First-principles data

Calculations on PbGeSe3 (space group P3m1) ((0001) plane strained biaxially by +1.5%) with DFT (PBE) yield a mean density of states in a window of roughly ±0.2 eV centred on EF of 0.460 states/eV per atom.

Calculations on Al3PSb2 (space group I-4m2) with DFT (PBE) yield a formation energy of -0.3 eV per atom.

Calculations on CaSnSe2 (space group R-3m) (+2.25% biaxial strain in the (11-20) plane) with SevenNet-l3i5 (machine-learned potential) yield a V/N of 29 A^3/atom.

Calculations on CuZn2O3 (space group P63mc) with DFT (PBEsol) (remark: doubtful: it includes the strain energy of another functional's geometry) yield a formation energy of -1.1 eV per atom.

Calculations on LiMg2Tl (space group Fm-3m) with WC yield a theoretical band gap of 0.0 eV.

Calculations on FeMoAs2 (space group Pmn21) ((100) plane strained biaxially by -3%) with PET-OMat-S (machine-learned potential) yield a V/N of 15 A^3/atom.

Calculations on ordered Ba0.5Sr0.5Hf0.5Ti0.5O3 (space group Pmmm) ((100) plane strained biaxially by +2%) with DFT (PBEsol) yield an orientationally averaged effective hole mass (harmonic average) of 1.334 m0, an elastic strain energy of 11.90 meV atom⁻¹ and a mean in-plane normal stress in the tension-positive convention of 6.973 GPa.

With PET-MAD-S 1.6 (machine-learned potential), we obtain for K5LiSe3 (space group P-62m) a frequency of the lowest Γ-point optical mode (negative values denote imaginary frequencies) of 36.00 cm⁻¹.

Calculations on CsCl-type LuAu ((111) plane strained biaxially by -3%) with PET-OMat-S (machine-learned potential) yield an elastic strain energy of 18.67 meV atom⁻¹ and a mean in-plane normal stress in the tension-positive convention of -4.569 GPa.

Calculations on ordered Cs0.5Rb0.5LuSe2 (space group P-1) (chemically ordered, C2/m) with SevenNet-l3i5 (machine-learned potential) yield a V/N of 31 A^3/atom.

Experimentally, CsBr (Pm-3m) has a highest zone-centre phonon of 76.39 cm⁻¹ (measured phonon dispersion). Calculations on rock-salt CsBr (space group Fm-3m) with PET-OMat-S+D3(BJ) (machine-learned potential) (remark: without LO-TO splitting) yield a maximum zone-center phonon frequency (no LO-TO splitting) of 72 cm⁻¹.

Calculations on ordered Sn0.2Ge0.8Se (space group Cm) ((001) plane strained biaxially by -3%) with DFT-LDA yield a V/N of 22 A^3/atom.

With GLLB-SC, we obtain for Tl3AsSe3 (space group R3m) an average electron effective mass of 0.37 m0.

With WC, we obtain for NiFe (space group Pm-3m) (remark: doubtful: it includes the strain energy of another functional's geometry) a ΔE relative to P4/mmm of 166.1 meV atom⁻¹.

With DFT (PBEsol), we obtain for CuPt-ordered InGaP2 (space group R3m) (+1% uniaxial strain along [0001]) an orientationally averaged effective hole mass (harmonic average) of 0.154 m0, an elastic strain energy of 0.865 meV atom⁻¹ and an applied uniaxial stress (σ > 0 for tension) of 1.311 GPa.

With PBE+U, we obtain for KVSn3O8 (space group Cm) a net magnetization of 0.2 μ_B/atom.